compound	space group	case	lab value	functional	remark	computed band gap [eV]
wurtzite ZnSe	-	(101̄0) slab, 14.0 Å film	bulk ZnSe (wurtzite, P63mc): band gap = 2.8 eV (300 K, direct)	DFT (LDA)	-	1.6
SnSeS	#74	-	SnSeS (alloy, P-3m1): band gap = 1.59 eV (nanostructure, diffuse reflectance)	DFT-PBEsol	-	0.3
ordered In₀.₇₅Ga₀.₂₅P	#215	-	In0.75Ga0.25P (P63mc): band gap = 1.6 eV (nanostructure, 10 K, photoluminescence assigned to band-to-band emission)	GW (G₀W₀@PBEsol)	-	1.3
PbCdTe₂	#166	-	-	DFT-r2SCAN	doubtful: so small a gap may close between the k-points	0.1